At the PBE level, the (100) tetragonal MgNb₂O₆ surface in No. 113 (d_slab = 4.8 Å) shows a theoretical smallest direct gap of 3.991 eV. Experiment gives bulk MgNb2O6 (Pbcn) an optical gap of 4.2 eV (single crystal, 15 K, optical absorption edge).

According to PBEsol, the (110) orthorhombic Fe₂CoNi surface in No. 47 (d_slab = 4.1 Å) has a work function of 4.71 eV.

At the PET-OMat-S (machine-learned potential) level, hexagonal Ti₂SiGe in No. 187 (remark: without LO-TO splitting) shows a top optical phonon of 382 cm-1.

According to PBEsol, monoclinic Al₂InB₃N₆ in No. 8 has a mean distance from Al to its 4 nearest neighbours of 1.864 Å and a mean distance from In to its 4 nearest neighbours of 2.108 Å.

At the PBEsol level, trigonal In₃PSb₂ in No. 156 shows an elastic constant C33 of 90.56 GPa and an elastic constant C44 of 20.04 GPa.

According to PBEsol, a V(O)⁰ center (next to 3 Cd and 3 Zn) in trigonal MgCdZnO₃ in No. 156 (24-atom cell, μi = μi(pure element)) has a defect formation energy of 3.30 eV.

At the PBE level, the (100) monoclinic PtCu₂ surface in No. 12 (d_slab = 11.9 Å) shows a mean distance to the nearest neighbour of 2.576 Å, a distance between the film's outermost nuclei of 10.44 Å and a shortest distance between two atoms of 2.541 Å.

According to PET-MAD-S 1.6 (machine-learned potential), the (010) orthorhombic Hf₂Nb₃ surface in No. 69 (d_slab = 4.9 Å) has a surface energy of 1.92 J/m2.